rVV10 run on VI3 (C2/m, no. 12) finished: net spin moment = 0.50 μB/atom [experiment: VI3 (R-3): saturation moment per atom = 0.3 μB (magnetization)]
DFT (PBEsol) run on Fe3Mn2Ni5 (P3m1, no. 156) (remark: doubtful) finished: net spin moment = 0.64 μB/atom